[DFT-HSE06] BaSrAu2As2 in P-3m1: computed SOC-corrected band gap = 0.00 eV
[DFT-r2SCAN] Ca5Au2Ga in I4/mcm: computed SOC-corrected band gap = 0.00 eV
[DFT-r2SCAN] IrZr4 in I4/m, No. 87: computed SOC-corrected band gap = 0.00 eV
[DFT-r2SCAN] IrMn3Nb2 in P6_3/mmc, No. 194: computed SOC-corrected band gap = 0.00 eV
[DFT-r2SCAN] Hf3Sb in I-4, No. 82: computed SOC-corrected band gap = 0.00 eV
[DFT-r2SCAN] Ir5NbTi4 in P4/mmm, No. 123: computed SOC-corrected band gap = 0.00 eV
[r2SCAN+U] Mo2FeBi3O12 in C2/c, No. 15: computed SOC-corrected band gap = 2.61 eV
[DFT-r2SCAN] Ir5ScP in P4/mmm, No. 123: computed SOC-corrected band gap = 0.00 eV
[DFT-r2SCAN] ZnIr3Pu2 in R-3m, No. 166: computed SOC-corrected band gap = 0.00 eV
[DFT-r2SCAN] Hf3InB in Pm-3m: computed SOC-corrected band gap = 0.00 eV
[DFT-HSE06] Sn2InCoTe in P4/mmm, No. 123: computed SOC-corrected band gap = 0.00 eV
[DFT-r2SCAN] Y5NiIr4 in P4/mmm: computed SOC-corrected band gap = 0.00 eV
[DFT-HSE06] CuInO2 in I-42d: computed SOC-corrected band gap = 0.06 eV, computed SOC-corrected minimum direct gap = 0.10 eV
[DFT-r2SCAN] In3AuYb3Ge2 in P-62m, No. 189: computed SOC-corrected band gap = 0.00 eV; vs measured: band gap = 0 eV (metallic, no gap)
[DFT-r2SCAN] SnIn4Mg15 in P4/mmm, No. 123: computed SOC-corrected band gap = 0.00 eV
[DFT-r2SCAN] W2Ta6Ti in C2/m, No. 12: computed SOC-corrected band gap = 0.00 eV